Task: estimate the r²SCAN result for tetragonal Cs₂GeCl₅Br (space group No. 107).
Answer: average volume per atom 31.6 Å³/atom

Task: estimate the MACE-MPA-0 (machine-learned potential) result for tetragonal AuCu₂Ag intermetallic (space group No. 123).
Answer: average volume per atom 15.0 Å³/atom

Q: What does PET-MAD-S 1.6 (machine-learned potential) give for NbZrTi2As2 (space group Cmcm)?
A: The average volume per atom is 17.0 Å³/atom.

Q: What does PET-OMat-S (machine-learned potential) give for orthorhombic Fe₃Pd₅ intermetallic (space group No. 65)?
A: The average volume per atom is 13.5 Å³/atom.

Task: estimate the SCAN+rVV10 result for trigonal GaGeO₃ (space group No. 162).
Answer: average volume per atom 12.4 Å³/atom

Q: What does r²SCAN give for In5AlN3As3 (space group P31m)?
A: The average volume per atom is 20.4 Å³/atom.

Q: What does r²SCAN give for tetragonal titanium sulfide (Ti₅S₄) (space group No. 87)?
A: The average volume per atom is 16.4 Å³/atom.

Q: What does r²SCAN give for monoclinic RuAsTe (space group No. 14)?
A: The average volume per atom is 19.9 Å³/atom.

Q: What does r²SCAN give for rock-salt yttrium monotelluride?
A: The average volume per atom is 29.3 Å³/atom.
Measurements on it find a volume of 28.57 Å³/atom (diffraction).

Q: What does GGA-PBEsol give for Hg2Be3Se3Te2 (space group Cm)?
A: The average volume per atom is 23.2 Å³/atom.

Task: estimate the GGA-PBEsol result for tetragonal Zr₄CoPt intermetallic (space group No. 97).
Answer: average volume per atom 18.7 Å³/atom

Q: What does GGA-PBEsol give for orthorhombic V₂FePt₃ intermetallic (space group No. 65) (remark: not the ground state)?
A: The average volume per atom is 13.5 Å³/atom.

Q: What does PET-MAD-S 1.6 (machine-learned potential) give for tetragonal La₂VAsO₈ (space group No. 119)?
A: The average volume per atom is 15.1 Å³/atom.

Q: What does r²SCAN give for monoclinic AgCdGaTeSe₂ (space group No. 9)?
A: The average volume per atom is 28.1 Å³/atom.

Task: estimate the PET-OMat-S (machine-learned potential) result for monoclinic cobalt aluminum silicide (Co₂AlSi₂) (space group No. 12).
Answer: average volume per atom 12.5 Å³/atom

Task: estimate the OFR2 result for orthorhombic MgPt₂Ga intermetallic (space group No. 69).
Answer: average volume per atom 14.7 Å³/atom